Computed values

Q: What does DFT (r2SCAN) give for orthorhombic Ni2CuAl3 (Cmmm, #65) (external pressure of 5 GPa)?
A: The volume is 11.7 Å³ per atom.

Task: estimate the BLYP result for Mg2PtZn3 (R-3m).
Answer: volume 16.8 Å³ per atom

Task: estimate the DFT-PBEsol result for orthorhombic Ti3Rh (Cmcm, #63).
Answer: volume 15.2 Å³ per atom

Q: What does hybrid DFT (HSE06) give for monoclinic Sc5Nb2O12 (C2/m, #12)?
A: The volume is 11.5 Å³ per atom.

Task: estimate the DFT (r2SCAN) result for triclinic NaSr2InI5Br (P1, #1).
Answer: volume 43.9 Å³ per atom

Task: estimate the rSCAN result for chalcopyrite cadmium germanium arsenide.
Answer: volume 25.2 Å³ per atom

Q: What does DFT (r2SCAN) give for orthorhombic Hf2Ni2Sn (Cmmm, #65)?
A: The volume is 17.2 Å³ per atom.

Q: What does PET-OMAD-S (machine-learned potential) give for trigonal Lu3Zr2N4 (P-3m1, #164)?
A: The volume is 13.9 Å³ per atom.

Task: estimate the rMS-RPBEl result for trigonal CsYHgBr6 (P312, #149) (external pressure of 1 GPa).
Answer: volume 41.4 Å³ per atom

Q: What does PET-MAD-S 1.6 (machine-learned potential) give for trigonal LuF3 (lutetium fluoride) (P-3m1, #164)?
A: The volume is 13.7 Å³ per atom.

Q: What does DFT-PBEsol give for rhombohedral Ba2CoIn (R3m, #160)?
A: The volume is 37.3 Å³ per atom.

Task: estimate the rVV10 result for triclinic AsSe5F (P1, #1).
Answer: volume 25.9 Å³ per atom

Task: estimate the r2SCAN+SOC result for WPt2 (I4/mmm).
Answer: volume 15.5 Å³ per atom

Q: What does SevenNet-0+D3(BJ) (machine-learned potential) give for monoclinic ScSbTi4O11 (Cm, #8)?
A: The volume is 12.0 Å³ per atom.

Q: What does r2SCAN+D3(BJ)-ATM give for 1T-titanium disulfide?
A: The volume is 19.3 Å³ per atom.
In the lab, it shows a volume of 19.14 Å³/atom (diffraction).

Q: What does vdW-DF2 give for monoclinic Rh3Pt6Zn2Cd (C2/m, #12)?
A: The volume is 16.7 Å³ per atom.